DFT results

MgV₄O₁₀ in P2₁, No. 4 was studied in r2SCAN+U, where its average volume per atom equals 12.8 Å³/atom.
Within r2SCAN meta-GGA, chalcopyrite AgGaTe₂ is found to have an average volume per atom of 30.7 Å³/atom. When it is measured, the volume is 29.51 Å³/atom (diffraction).
Ba4OF6 in P42/nmc was studied in HSE06 hybrid DFT, where its average volume per atom equals 21.6 Å³/atom.
Within r2SCAN meta-GGA, Ba3In2O5Cl2 in I4/mmm is found to have an average volume per atom of 18.9 Å³/atom. When it is measured, the volume is 18.64 Å³/atom (diffraction).
Within r2SCAN meta-GGA, Y₆Sb₅Te in C2/m, No. 12 is found to have an average volume per atom of 29.8 Å³/atom.
Within r2SCAN meta-GGA, GeSi₂Se₆ in C2/c, No. 15 is found to have an average volume per atom of 26.9 Å³/atom.
Sr2NiGa in R3m was studied in r2SCAN+rVV10, where its average volume per atom equals 31.4 Å³/atom.
Within r2SCAN+rVV10, AgZn₂AlTe₄ in I4̄2m, No. 121 is found to have an average volume per atom of 29.2 Å³/atom.
Within r2SCAN+rVV10, Ba₂AlSbS₅ in Pnma, No. 62 is found to have an average volume per atom of 26.9 Å³/atom.
CsSc(SeO₄)₂ in P3̄, No. 147 was studied in r2SCAN+rVV10, where its average volume per atom equals 17.0 Å³/atom.
Within r2SCAN meta-GGA, YZr₂N₃ in P3̄m1, No. 164 is found to have an average volume per atom of 12.8 Å³/atom.
Within r2SCAN+rVV10, CHCl₃ in Pnma, No. 62 is found to have an average volume per atom of 19.4 Å³/atom. In experiments on it, the volume is 20.42 Å³/atom (120 K, diffraction).